At the HISS level, a (110) slab of ordered Mg₀.₅Zn₀.₅S [I4̄2d] (t_film = 5.9 Å) shows a theoretical energy gap of 4.43 eV.
According to AM05, RuPtAl₄ intermetallic [R3̄m] has a theoretical energy gap of 0.00 eV.
At the GGA-PBEsol level, the (100) surface of BaAuSn3 [I4mm] (7.5 Å film) shows a theoretical energy gap of 0.00 eV.
According to HSE06+D3, Mo₃WS₄Se₄ [Pm] has a theoretical energy gap of 1.49 eV.
According to GGA-PBEsol, a (101̄1) slab of Pd₆AuIn₈ intermetallic [R3̄] (t_film = 12.5 Å) has a theoretical energy gap of 0.00 eV.
At the M08-SO level, Pb₄Cd₃S₃Se₄ [Cm] shows a theoretical energy gap of 3.01 eV.
According to HISS+SOC, barium indium arsenide (Ba₃In₂As₄) [C2/m] has a theoretical energy gap of 0.76 eV.
According to MN15, SnSO [Imma] has a theoretical energy gap of 3.41 eV.
At the HSE level, a (100) slab of copper manganese bismuth selenide (CuMnBiSe₃) [P2₁/m] (t_film = 15.1 Å) (remark: not the ground state) shows a theoretical energy gap of 0.68 eV.
At the r2SCAN+rVV10 level, a (100) slab of rhodium tin telluride (RhSnTe) [P2₁/c] (t_film = 11.8 Å) (remark: doubtful: the gap is so narrow that the bands may be crossed or inverted) shows a theoretical energy gap of 0.09 eV.
At the HISS level, the (100) surface of Y2InSn2 [P4/mbm] (11.6 Å film) shows a theoretical energy gap of 0.00 eV.
According to v2-sregTM, a (110) slab of HfMnIr₂ intermetallic [Fm3̄m] (t_film = 4.4 Å) has a theoretical energy gap of 0.00 eV.
When bulk LaTaN2O (C2/m) is measured, the band gap is 1.99 eV (powder, diffuse reflectance). According to r²SCAN, the (010) surface of LaTaN2O [Pmc21] (11.3 Å film) has a theoretical energy gap of 1.73 eV.
At the HSE level, Fe₂Bi₃SbF₁₆ [Cm] shows a theoretical energy gap of 3.24 eV.
At the HISS level, Fe₄Co₆NiPd₅ intermetallic [P1̄] shows a theoretical energy gap of 0.00 eV.
According to GGA-PBEsol, the (010) surface of Sc2CuGa2 [C2/m] (8.2 Å film) has a theoretical energy gap of 0.00 eV.
At the PBEsol+DMFT level, Co₃PdNi₂ intermetallic [P6̄m2] shows a theoretical energy gap of 0.00 eV.
At the HSE06+D3 level, a nanosheet of H₃OBr [R3m] (2 monolayers) shows a theoretical energy gap of 5.75 eV.
According to HISS+SOC, a (100) slab of barium zinc oxide (BaZnO₂) [Pnma] (t_film = 11.9 Å) has a theoretical energy gap of 2.75 eV.
According to HSE, scandium palladium germanide (ScPd₇Ge₂) [I4/mmm] has a theoretical energy gap of 0.00 eV.
According to GGA-PBEsol, a (110) slab of rubidium lithium aluminum hydride (Rb₂LiAlH₆) [Fm3̄m] (t_film = 5.6 Å) has a theoretical energy gap of 2.23 eV.
According to HISS, BaPtPdAl₂ intermetallic [Cmme] has a theoretical energy gap of 0.00 eV.
According to HSE, a (112̄0) slab of barium copper silicide (BaCu₂Si) [P6₃/mmc] (t_film = 10.3 Å) has a theoretical energy gap of 0.00 eV.
Experimentally, bulk IrBi2 (phase not stated) has a band gap of 0 eV (a metal, no gap). At the GGA-PBEsol level, a (001) slab of IrBi₂ intermetallic [C2/m] (t_film = 17.5 Å) shows a theoretical energy gap of 0.00 eV.
According to r²SCAN, Sc₃Zr₃MnBi₂ intermetallic [P6̄2m] has a theoretical energy gap of 0.00 eV.
According to M06-SX, cesium rhodium oxide (Cs₄RhO₄) [C2/m] has a theoretical energy gap of 2.91 eV.
At the mTASK level, the (110) surface of TiTa2NbC4 [P4/mmm] (11.0 Å film) shows a theoretical energy gap of 0.00 eV.
According to MGGAC, lanthanum zinc germanide (LaZnGe) [Cmcm] has a theoretical energy gap of 0.00 eV.
According to GGA-PBEsol, a thin film exposing the (010) face of hafnium oxide (Hf₄O) (thickness ~14 Å, Ti replacing the outermost Hf atoms) has a theoretical energy gap of 0.00 eV.
At the r²SCAN level, CaHOF [Pmn21] shows a theoretical energy gap of 5.76 eV.
According to HSE, the (10-10) surface of InBiO2 [P63/mmc] (8.7 Å film) has a theoretical energy gap of 0.00 eV.
At the r²SCAN level, a (010) slab of copper mercury indium telluride (CuHgInTe₃) [Cm] (t_film = 11.1 Å) shows a theoretical energy gap of 0.82 eV.